- jarosite-type RbFe3Se2O14H6: r²SCAN+U and HSE06 frequency of the strongest IR mode 3574 cm⁻¹, integrated intensity of the strongest infrared absorption band 3362 km/mol, summed IR intensity ΣI_IR 18593 km/mol, maximum polar-mode LO frequency ω_LO 3618 cm⁻¹
- KGaH2 in Cmcm, electrons: r²SCAN + SOC thermopower at 600 K for a doping level of 1e+18 cm⁻³ -440 uV/K, thermopower at 600 K for a doping level of 1e+19 cm⁻³ -249 uV/K, thermopower at 600 K for a doping level of 1e+20 cm⁻³ -102 uV/K
- cotunnite-type CaH2, at 600 kelvin: r²SCAN median free path of the heat carriers 7.6 nm, median phonon group velocity (heat-carrying modes) 3.3 km s⁻¹, κ-weighted median phonon relaxation time 2.4 ps
- 2H-WSe2: r²SCAN+rVV10 a-axis CTE at 300 K 6.5 ppm/°C, axial thermal expansivity (1/b)(db/dT) at 300 K 6.5 ppm/°C, linear thermal expansion coefficient along the c axis at 300 K 9.7 ppm/°C; vs expt.: WSe2 (hexagonal layered, P63/mmc): linear thermal expansion coefficient 3.5 10⁻⁶/K (monolayer, film, in the basal plane, 291 to 837 K, 4D-STEM nanobeam electron diffraction)
- Al2Rb2Sb2O7 in P-3m1, trigonal, at 600 kelvin: r²SCAN lattice thermal conductivity (κ_l) along [100] 1.9 W/m-K, κ_ph ∥ b 1.9 W/m-K, κ_L,c 0.89 W/m-K
- ZrSeS in P3m1, at 300 K: r²SCAN+rVV10 third-order anharmonic force in classically sampled thermal configurations as a percent of the harmonic force 18, percent of heat-carrying phonon scattering due to four-phonon processes 7, percentage of lattice thermal conductivity from wave-like tunnelling 1
- SiP in R-3m, rhombohedral: HSE06 + SOC undoped Seebeck coefficient at 600 K in the density-of-states scattering model 578 uV/K, undoped Seebeck coefficient at 900 K in the density-of-states scattering model 427 uV/K
- 4H-NbSe2: r²SCAN+rVV10 mean Nb on-site force constant 197 N/m, mean Se on-site force constant 142 N/m
- Ta3Ru5B2 in P4/mbm: HSE06 + SOC intrinsic σ/τ at 300 K 170 ×10¹⁸ per Ω m s, intrinsic σ/τ at 600 K 170 ×10¹⁸ per Ω m s, intrinsic σ/τ at 900 K 170 ×10¹⁸ per Ω m s
- RuNdAsO in P4/nmm, tetragonal, positive charge carriers (holes): r²SCAN + SOC (remark: The undoped crystal's own electrons and holes change the coefficient by 10 μV/K or more up to 10²¹ per cm³ at 300 K, up to 10²¹ at 600 K and up to 10²¹ at 900 K, and the second set's often at heavier doping and lower temperature too. Those values hang on the overlap, and on giving electrons and holes the same relaxation time. r2SCAN can close a real gap. In the DFT code and without spin-orbit coupling, HSE06 gives these bands no gap) maximum S²σ/τ at 300 K 0.12 ×10¹⁰ W/(m K² s), maximum S²σ/τ at 600 K 0.18 ×10¹⁰ W/(m K² s), maximum S²σ/τ at 900 K 0.32 ×10¹⁰ W/(m K² s)
- EuNaAsS4 in Ama2, orthorhombic: PBEsol+U longitudinal e_max 0.44 C/m², maximum d_33 over all directions 15.4 pC/N, maximum piezoelectric strain constant in shear 28.9 pC/N, abs(d_h) 0.8 pC/N, maximum g_33 over all directions 147 mV m/N, square of the maximum thickness-mode electromechanical coupling factor 3.7 %
- Ca3(BO3)2 in R-3c, holes: HSE06 + SOC maximum S²σ/τ at 300 K 15 ×10¹⁰ W/(m K² s), maximum S²σ/τ at 600 K 29 ×10¹⁰ W/(m K² s), maximum S²σ/τ at 900 K 36 ×10¹⁰ W/(m K² s)
- MgBi2Te4 in R-3m, rhombohedral, n-type carriers: r²SCAN + SOC (remark: The undoped crystal's own electrons and holes change the coefficient by 10 μV/K or more up to 10¹⁸ per cm³ at 300 K, up to 10¹⁹ at 600 K and up to 10¹⁹ at 900 K, and the second set's often at heavier doping and lower temperature too. Those values hang on the gap, and on giving electrons and holes the same relaxation time. r2SCAN usually makes a gap too narrow. HSE06 gives these bands a gap of 0.16 eV) maximum PF/τ at 300 K with a Seebeck coefficient of at least 100 μV/K in magnitude 1.5 ×10¹⁰ W/(m K² s), maximum PF/τ at 600 K with a Seebeck coefficient of at least 100 μV/K in magnitude 4.8 ×10¹⁰ W/(m K² s)
- Ba2Te3 in P-1, triclinic: r²SCAN + SOC (remark: The undoped crystal's own electrons and holes change the coefficient by 10 μV/K or more up to 10¹⁸ per cm³ at 900 K, and the second set's often at heavier doping and lower temperature too. Those values hang on the gap, and on giving electrons and holes the same relaxation time. r2SCAN usually makes a gap too narrow. HSE06 gives these bands a gap of 1.41 eV) undoped Seebeck coefficient at 600 K in the density-of-states scattering model -790 uV/K, undoped Seebeck coefficient at 900 K in the density-of-states scattering model -563 uV/K
- Ga2Rh2Sr in Fddd, orthorhombic, n-type carriers: r²SCAN + SOC (remark: The undoped crystal's own electrons and holes change the coefficient by 10 μV/K or more up to 10¹⁹ per cm³ at 300 K, up to 10²⁰ at 600 K and up to 10²¹ at 900 K, and the second set's often at heavier doping and lower temperature too. Those values hang on the gap, and on giving electrons and holes the same relaxation time. HSE06 gives these bands a gap of 0.05 eV) maximum S²σ/τ at 300 K 77 ×10¹⁰ W/(m K² s), maximum S²σ/τ at 600 K 140 ×10¹⁰ W/(m K² s), maximum S²σ/τ at 900 K 140 ×10¹⁰ W/(m K² s)
- Ag5Ba in P6/mmm, hexagonal: r²SCAN % change in a per 1% change in cell volume 0.43, Δc/c_0 in percent at a ΔV/V_0 of 1% 0.15
- B6C in R-3m, rhombohedral: r²SCAN rms vibrational amplitude of boron in the c direction at 298 K 0.061 angstrom, rms thermal displacement of B atoms normal to the c axis at 298 K 0.058 angstrom, rms vibrational amplitude of carbon in the c direction at 298 K 0.063 angstrom, rms thermal displacement of C atoms normal to the c axis at 298 K 0.052 angstrom
- AlSbO3 in R-3, at 600 K: r²SCAN+rVV10 third-order anharmonic force in classically sampled thermal configurations as a percent of the harmonic force 20, percent of heat-carrying phonon scattering due to four-phonon processes 4, percentage of lattice thermal conductivity from wave-like tunnelling 3
- ScNbIr2Bi2 in Pmn21, at 300 K: r²SCAN lattice thermal conductivity (κ_l) along [100] 9.1 W/m-K, κ_ph ∥ b 7.9 W/m-K, κ_L,c 9.1 W/m-K
- ordered Mg0.5Hg0.5S in Pna2_1, orthorhombic, at 300 kelvin: r²SCAN median free path of the heat carriers 17 nm, median phonon group velocity (heat-carrying modes) 1.5 km s⁻¹, κ-weighted median phonon relaxation time 12 ps
- InPtSr in Pnma, orthorhombic: r²SCAN phonon cutoff frequency 160 cm⁻¹, first moment of the normalized phonon density of states 99 cm⁻¹, T_D derived from the average phonon frequency 190 K, max. phononic bandgap width 0 cm⁻¹, ZPVE 18.5 meV/atom, isochoric specific heat capacity (298 K) 0.184 J g⁻¹ K⁻¹
- SrAl2Ge2 in P-3m1, holes: r²SCAN + SOC (remark: The undoped crystal's own electrons and holes change the coefficient by 10 μV/K or more up to 10²⁰ per cm³ at 300 K, up to 10²⁰ at 600 K and up to 10²⁰ at 900 K, and the second set's often at heavier doping and lower temperature too. Those values, of which some even have their sign reversed, hang on the overlap, and on giving electrons and holes the same relaxation time. r2SCAN can close a real gap. HSE06 gives these bands no gap) thermopower at 900 K for a doping level of 1e+18 cm⁻³ -78 uV/K, thermopower at 900 K for a doping level of 1e+19 cm⁻³ -75 uV/K, thermopower at 900 K for a doping level of 1e+20 cm⁻³ -41 uV/K, thermopower at 900 K for a doping level of 1e+21 cm⁻³ 78 uV/K
- Cu3PdN in Pm-3m, cubic: HSE06 + SOC intrinsic carrier concentration at 300 K 3.7e+19 per cm³, intrinsic carrier concentration at 600 K 8.3e+19 per cm³, intrinsic carrier concentration at 900 K 1.5e+20 per cm³
- MnB4 in Pnnm, orthorhombic: r²SCAN phonon cutoff frequency 971 cm⁻¹, first moment of the normalized phonon density of states 579 cm⁻¹, T_D derived from the average phonon frequency 1111 K, max. phononic bandgap width 120 cm⁻¹, ZPVE 107.7 meV/atom, isochoric specific heat capacity (298 K) 0.702 J g⁻¹ K⁻¹; vs expt.: MnB4 (monoclinic, P21/c): Debye temperature 1095 K (calorimetric, thermal-relaxation calorimetry)